Simulation summary

Mg2La3Sn in Cmmm, -1.2% uniaxial strain along [010]
functional: r2SCAN
volume: 30.9 A^3/atom

MnPtTe in R3m, -1% uniaxial strain along [1-100]
functional: PET-OMat-S (machine-learned potential)
volume: 21.3 A^3/atom

LaCoGa5 in P4/mmm
functional: PET-OMat-S (machine-learned potential)
volume: 18.9 A^3/atom

YTaN2O in P4mm, at a pressure of 10 GPa
functional: r2SCAN
volume: 12.6 A^3/atom

intermetallic MnFeCo6 in Pmmm
functional: PBEsol
remark: doubtful
volume: 10.4 A^3/atom

Al2GeS in I-42d, at a pressure of 2 GPa
functional: r2SCAN
volume: 21.2 A^3/atom

In3P2Sb in I4/mmm
functional: HSE06
volume: 23.2 A^3/atom

Au3PSSe3 in Cm
functional: PET-OMAD-S (machine-learned potential)
volume: 22.5 A^3/atom

Pt5AlGe (platinum aluminum germanide) in P4/mmm
functional: PBEsol
volume: 15.4 A^3/atom

LiBa2CuP2 (lithium barium copper phosphide) in P-6m2
functional: N12
volume: 23.2 A^3/atom

ZnS (zinc sulfide) in P3m1
functional: r2SCAN
volume: 19.6 A^3/atom
experimental value: ZnS (10-layer polytype, P63mc): volume = 19.76 Å³/atom (diffraction)

Sr3In2O6 (strontium indium oxide) in I4/mmm, -0.75% equibiaxial strain in (001)
functional: r2SCAN
volume: 15.7 A^3/atom

NaRuS2 in P-3m1
functional: revTPSS
volume: 17.8 A^3/atom

BaMoWO6 in P-31c
functional: SevenNet-l3i5 (machine-learned potential)
volume: 16.2 A^3/atom

Ga2Al2BAs5 in R3m
functional: r2SCAN
volume: 21.1 A^3/atom

SnGe5Se5Te in P2/m, at a pressure of 1 GPa
functional: PBEsol
volume: 22.6 A^3/atom

AuZn5 in Cmmm
functional: MACE-MPA-0 (machine-learned potential)
volume: 15.2 A^3/atom

TlTe in I4/mcm
functional: MACE-MPA-0 (machine-learned potential)
volume: 35.7 A^3/atom
experimental value: TlTe (P42/nmc): volume = 31.97 Å³/atom (diffraction)

BeZn4S5 (beryllium zinc sulfide) in R3m
functional: r2SCAN
volume: 18.6 A^3/atom

CsRbPdH4 (cesium rubidium palladium hydride) in I-4m2
functional: PET-OMat-S (machine-learned potential)
volume: 23.6 A^3/atom

CsNaVF2Br4 in I-4m2
functional: PBEsol
volume: 28.3 A^3/atom

SrAg2S2 (strontium silver sulfide) in I4_1/amd, -0.75% [100] uniaxial strain
functional: HSE06
volume: 24.2 A^3/atom

Zr2RhCo in R-3m
functional: r2SCAN
volume: 17.2 A^3/atom

SiTe in C2, -0.5% [100] uniaxial strain
functional: HSE06+D3
volume: 31.0 A^3/atom